{"compound": "CdSnS2(110) slab", "space_group": "P4/mmm", "system": "8.4 Å film", "method": "PBE+D3(BJ)", "E_vac − EF [eV]": 4.02}
{"compound": "Sr4HfTiZr2O12", "space_group": "P4/m", "method": "DFT-LDA", "remark": "doubtful: it includes the strain energy of another functional's geometry", "alloy formation enthalpy from the P4/mcc parent compounds Sr2HfZrO6 and Sr2TiZrO6 [meV atom⁻¹]": -0.006}
{"compound": "Pb3SnO4", "space_group": "Pm", "method": "vdW-DF-C09", "remark": "doubtful: it includes the strain energy of another functional's geometry", "formation energy [eV per atom]": -1.28}
{"compound": "CdZnSe2(11-20) slab", "space_group": "P3m1", "system": "8.3 Å film", "method": "DFT-LDA", "VBM depth below vacuum [eV]": 5.87}
{"compound": "Al3GaP2Br2", "system": "sheet", "method": "HSEsol", "remark": "doubtful: it includes the strain energy of another functional's geometry", "ΔE_mix vs. isostructural 2D Al2PBr and 2D Ga2PBr [meV atom⁻¹]": -24.61}
{"compound": "TaWMo(010) slab", "space_group": "Fmm2", "system": "4.6 Å film", "method": "DFT-LDA", "E_vac − EF [eV]": 4.47}
{"compound": "Cs3HF2(001) slab", "space_group": "Immm", "system": "19.2 Å film", "method": "SevenNet-l3i5 (machine-learned potential)", "surface energy γ [J/m^2]": 0.22}
{"compound": "In2Hf2O7", "space_group": "C2/m", "system": "(010) surface, 13.5 Å film", "method": "HSE06@PBE", "electron affinity χ [eV]": 3.98}
{"compound": "Mo3ReS5TeSe2", "space_group": "Pm", "method": "DFT (r2SCAN)", "mean density of states in a window of roughly ±0.4 eV centred on EF [states/eV per atom]": 0.257}
{"compound": "Zr3VN4", "space_group": "P4/mmm", "system": "lead substituting for vanadium, 1 in 4", "method": "DFT (PBE)", "substitutional energy [eV]": 4.49}
{"compound": "W3MoSi8", "space_group": "Cmmm", "system": "(010) surface, 7.9 Å film", "method": "DFT (r2SCAN)", "mean density of states in a window of roughly ±0.2 eV centred on EF [states/eV per atom]": 0.430}
{"compound": "alpha-tin monoxide", "system": "two-dimensional (2D) nanosheet, 2 layers", "lab value": "SnO (P4/nmm): ionisation energy 4.65 eV (film, p-type, measured in air, photoelectron spectroscopy in air)", "method": "DFT-LDA", "VBM depth below vacuum [eV]": 4.81}
{"compound": "GeSiN2O", "space_group": "Cm", "system": "neutral silicon-site vacancy, 30-atom cell", "method": "DFT (PBEsol)", "net spin magnetization integrated over the cell [μ_B]": 4, "maximum spin magnetic moment on a single atom [μ_B]": 0.879}
{"compound": "CsAlS2", "space_group": "C2/c", "method": "DFT (r2SCAN)", "Debye temperature from elastic constants [K]": 180.0}
{"compound": "ScAlN2(11-20) slab", "space_group": "R3m", "system": "11.5 Å film", "method": "hybrid DFT (HSE06)", "calculated band gap [eV]": 2.89}
{"compound": "titanium nitride (TiN)", "system": "(110) surface plane, 8.9 Å film", "method": "DFT (PBEsol)", "surface energy γ [J/m^2]": 2.95}
{"compound": "Pt2GeSi(010) slab", "space_group": "Pmc21", "system": "6.0 Å film", "method": "DFT (PBEsol)", "E_vac − EF [eV]": 4.85}
{"compound": "HZO (HfZrO4)", "space_group": "I41/a", "method": "RPBE", "calculated band gap [eV]": 4.36}
{"compound": "θ-alumina", "lab value": "band gap 7.4 eV (θ)", "method": "DFT (PBEsol)", "calculated band gap [eV]": 4.45}
{"compound": "Hf5C2N3", "space_group": "I4/mmm", "system": "(110) surface, 6.8 Å film", "method": "DFT (PBEsol)", "avg. NN distance rNN [Å]": 2.212, "film thickness measured between the outermost atomic centers [Å]": 4.697, "minimum nearest-neighbour distance [Å]": 2.137}
{"compound": "La7RuPdTe2", "space_group": "Cm", "system": "neutral Ru-on-La antisite (site 1 of 7), 33-atom cell", "method": "r2SCAN+rVV10", "remark": "doubtful: the average over energy may be far from the value at the Fermi level itself, and can even change the other way", "mean density of states in a window of roughly ±0.4 eV centred on EF [states/eV per atom]": 0.909}
{"compound": "RuIrCo", "space_group": "P3m1", "method": "DFT-LDA", "a [Å]": 2.629, "c-axis length [Å]": 6.265}
{"compound": "Sr2TiSnO6", "space_group": "I4/m", "method": "SevenNet-0+D3(BJ) (machine-learned potential)", "cell volume per atom [Å3/atom]": 12.7}
{"compound": "CsNa2BO3", "space_group": "Pmmn", "lab value": "volume 14.52 Å³/atom (diffraction)", "method": "DFT (PBE)", "cell volume per atom [Å3/atom]": 15.0}